We ran HSE06 on Hf4N3 in C2/m (-3% biaxial strain in the (001) plane, other dimensions held) and found that its mean density of states in a window of roughly ±0.2 eV centred on E$_{F}$ is 0.283 states/eV per atom, its total energy per atom referenced to zero strain is 43.62 meV/atom and its avg. in-plane stress (+ = tension) is -18.95 GPa.
We ran HSE06 on Bi$_{2}$SbS$_{4}$ in Imma, No. 74 and found that its mean density of states in a window of roughly ±0.4 eV centred on E$_{F}$ is 0.280 states/eV per atom.
We ran r²SCAN on copper platinum fluoride (CuPtF$_{6}$) in P$\bar{3}$1c, No. 163 and found that its mass density is 6.501 g/cm³, its average nearest-neighbor distance is 1.959 Å, its a is 4.872 Å, its unit-cell parameter c is 9.259 Å and its mean distance between the copper site and the 6 closest atoms is 1.990 Å.
We ran WC on the V-Ni compound VNi$_{5}$ in Cmmm, No. 65 (uniaxially strained by +3% along [001]) and found that its mean density of states in a window of roughly ±0.2 eV centred on E$_{F}$ is 1.079 states/eV per atom.
We ran PBEsol on SrCaAg2O4 in C2/m and found that its mean atomic volume is 14.2 Å^3/atom.
When tin rhenium sulfide (SnReS$_{4}$) in C2/m, No. 12 (at 2 gigapascals) is calculated with r2SCAN+rVV10 (remark: doubtful: the run may have ended in a false, metastable or unconverged electronic or spin state), the mean atomic volume is 19.6 Å^3/atom.
When CH6BF4N3 in R3m (at 6 GPa) is calculated with HSE06+D3, the calculated E$_{gap}$ is 7.30 eV. Experiment gives CH6BF4N3 (R3m) at ambient pressure an optical gap of 6.42 eV (UV transmission cut-off edge).
We ran HSE12 on GdAsO4 in I41/a (on the lattice of GdTaO4) and found that its magnetic moment per atom is 1.17 μ_B/atom.
We ran r2SCAN-L on δ-WN in P-6m2 (+4.5% uniaxial strain along [0001]) and found that its calculated E$_{gap}$ is 0.00 eV.
We ran PBEsol on lutetium niobium vanadium oxide (Lu$_{2}$NbVO$_{8}$) in C2, No. 5 (at 3 gigapascals) and found that its optical absorption threshold at 10 per micron is 3.098 eV, its R(589 nm) is 20.16 %, its refractive index at a wavelength of 589 nm is 2.630, its k (589 nm) is 0.000, its refractive index at a wavelength of 193 nm is 2.252 and its k (193 nm) is 1.155.
We ran rVV10 on CAuClSe in Cmcm, No. 63 (remark: doubtful) and found that its electron effective mass m* is 0.87 m_0.
We ran PET-OMat-S (machine-learned potential) on silver samarium selenide (AgSmSe$_{2}$) in R$\bar{3}$m, No. 166 and found that its G$_{H}$ is 13.29 GPa, its Young's modulus E in the Hill approximation is 36.90 GPa, its c$_{11}$ is 99.85 GPa, its c$_{12}$ is 44.17 GPa, its c$_{13}$ is 40.01 GPa and its c$_{33}$ is 63.33 GPa.